DFT results

CsPbI3 (P6_3/mmc) by r2SCAN+rVV10 => volume per atom 47.0 Å³ per atom; vs experiment: CsPbI3 (Pnma): volume = 47.46 Å³/atom (295 K, diffraction)
Ti5SiSb2 (I4/mcm) by r²SCAN => volume per atom 17.3 Å³ per atom
hexagonal BaTiO3, ISPIN = 1 by r2SCAN+rVV10 => volume per atom 13.1 Å³ per atom; vs experiment: BaTiO3 (P63/mmc): volume = 13.21 Å³/atom (296 K, diffraction)
BaTlSn4 (P6/mmm) by r²SCAN => volume per atom 31.0 Å³ per atom
Na3TaSe4 (I-43m) by r²SCAN => volume per atom 26.0 Å³ per atom
AgBiS2 (R-3m) by r2SCAN+D4 => volume per atom 21.9 Å³ per atom; vs experiment: AgBiS2 (P-3m1): volume = 22.79 Å³/atom (diffraction)
SrHgTl2 (P4/mmm) by r²SCAN => volume per atom 29.4 Å³ per atom
Zr2Se3 (R-3m) by r2SCAN+D4 => volume per atom 23.8 Å³ per atom